{"compound": "Pt5NiGe3Si", "space_group": "Amm2, #38", "system": "Sb substituting for Ge (7-fold site), 1 in 9", "method": "GGA-PBEsol", "length of lattice vector a [Å]": 7.399, "b lattice parameter [Å]": 3.478, "length of lattice vector c [Å]": 12.04, "average of the 7 shortest interatomic distances from the doping site [Å]": 2.642, "change in average atomic volume [%]": 1.687}
{"compound": "3R-MoTe2", "method": "rev-vdW-DF2", "length of lattice vector a [Å]": 3.540, "length of lattice vector c [Å]": 21.14, "ρ [g/cm3]": 7.626, "mean NN distance [Å]": 2.731, "average spacing between neighboring layers [Å]": 7.045, "experiment": "MoTe2 (P63/mmc): density = 7.7 g/cm³"}
{"compound": "Pt3Se4Te2", "space_group": "P3m1, #156", "system": "Hf substituting for Pt (site 2 of 3), 1 in 12", "method": "PBE+D3(BJ)", "length of lattice vector a [Å]": 3.865, "length of lattice vector c [Å]": 15.03, "average of the 6 shortest interatomic distances from the doping site [Å]": 2.765, "change in average atomic volume [%]": 2.336}
{"compound": "Ge4S2SeTe", "space_group": "Pm, #6", "system": "P substituting for S (site 2 of 2), 25% P", "method": "rev-vdW-DF2", "length of lattice vector a [Å]": 4.290, "b lattice parameter [Å]": 3.838, "length of lattice vector c [Å]": 11.32, "average of the 3 shortest interatomic distances from the doping site [Å]": 2.445, "change in average atomic volume [%]": -1.084}
{"compound": "InGa5P6", "space_group": "P3m1, #156", "method": "GGA-PBE", "length of lattice vector a [Å]": 3.931, "length of lattice vector c [Å]": 19.49}
{"compound": "PtCo3Si4", "space_group": "Amm2", "system": "Au substituting for Co (12-fold site), 1 in 12", "method": "GGA-PBEsol", "length of lattice vector a [Å]": 3.230, "b lattice parameter [Å]": 6.193, "length of lattice vector c [Å]": 9.682, "average of the 12 shortest interatomic distances from the doping site [Å]": 2.738, "change in average atomic volume [%]": 3.024}
{"compound": "Ti2SSe3", "space_group": "P3m1", "method": "PBE+D3(BJ)", "length of lattice vector a [Å]": 3.446, "length of lattice vector c [Å]": 11.59}
{"compound": "MgScGaC2", "space_group": "P-4m2, #115", "method": "GGA-PBEsol", "length of lattice vector a [Å]": 3.774, "length of lattice vector c [Å]": 5.042, "ρ [g/cm3]": 3.768, "mean NN distance [Å]": 2.246, "average nearest-neighbor distance around Ga (CN = 6) [Å]": 2.381}
{"compound": "orthorhombic BaI2", "system": "Se substituting for I (3-fold site), 6.25% Se", "method": "GGA-PBE", "length of lattice vector a [Å]": 8.896, "b lattice parameter [Å]": 5.481, "length of lattice vector c [Å]": 10.92, "average of the 3 shortest interatomic distances from the doping site [Å]": 3.241, "change in average atomic volume [%]": 0.856}
{"compound": "GaB2P3", "space_group": "I-4m2, #119", "system": "S substituting for P (next to 2 B), 1 in 15", "method": "GGA-PBE", "length of lattice vector a [Å]": 3.398, "length of lattice vector c [Å]": 14.97, "average of the 2 shortest interatomic distances from the doping site [Å]": 2.061, "change in average atomic volume [%]": -0.038}
{"compound": "KAg3Se2", "space_group": "C2/m", "method": "GGA-PBEsol", "length of lattice vector a [Å]": 16.26, "b lattice parameter [Å]": 4.294, "length of lattice vector c [Å]": 8.692, "ρ [g/cm3]": 6.274, "mean NN distance [Å]": 2.723, "β (conventional cell) [deg]": 114.8, "experiment": "a = 16.61, b = 4.384, c = 8.759 Å (crystal structure determination, on the paper's own axes)"}
{"compound": "ZrTaCN", "space_group": "P3m1, #156", "method": "GGA-PBE", "length of lattice vector a [Å]": 3.139, "length of lattice vector c [Å]": 5.469, "ρ [g/cm3]": 10.61, "mean NN distance [Å]": 2.242, "shortest interatomic distance [Å]": 2.210}